C6H2ClN3O6 (P21/c): theory against experiment

### Volume
| source | value | notes |
|---|---|---|
| expt. | 12.88 Å³/atom | diffraction |
| r2SCAN+rVV10 | 11.77 Å³/atom | calculated |